DFT results

Q: What does r²SCAN give for Pd9In2Sn (P-3m1)?
A: The formation energy per atom is -0.5 eV/atom.

Task: estimate the PBEsol result for BiScF6 (R-3) (remark: without LO-TO splitting).
Answer: highest phonon wavenumber at q = 0 (without LO–TO splitting) 584 1/cm

Task: estimate the LDA result for NaAgCaPbCl6 (R3).
Answer: V/N 25 Å³ per atom

Q: What does WC give for CsNaTe (P-6m2)?
A: The hole conductivity effective mass (directional harmonic mean) is 0.668 m₀.

Task: estimate the r²SCAN result for ScRhPtAu (Pmmm).
Answer: λep 0.319 and conduction-electron mean free path at 300 K 6.650 nm

Task: estimate the PBEsol result for SbAsO4 (I41/a).
Answer: V/N 12 Å³ per atom
Experimentally, SbAsO4 (P21/m) has a volume of 14.65 Å³/atom (diffraction).

Q: What does r²SCAN give for ZrTaNb2 (Fm-3m)?
A: The formation energy per atom is 0.1 eV/atom.

Task: estimate the r2SCAN+SOC result for ordered Ga0.75Al0.25As0.25Sb0.75 (P3m1).
Answer: formation energy per atom -0.3 eV/atom

Q: What does r²SCAN give for GaAl4As4Bi (I-4m2)?
A: The hole conductivity effective mass (directional harmonic mean) is 0.332 m₀.

Task: estimate the rev-vdW-DF2 result for Sr2CdSn3 (Cm).
Answer: theoretical bandgap 0.0 eV

Task: estimate the HISS result for ordered TiRh2Si0.5Ge0.5 (Cmmm) (+1.5% biaxial strain in (001), no Poisson relaxation).
Answer: theoretical bandgap 0.0 eV

Q: What does r²SCAN give for Ti2RhAl5 (Cmmm)?
A: The density of electronic states g(E) within roughly 0.2 eV on either side of the Fermi level is 0.539 states/eV per atom.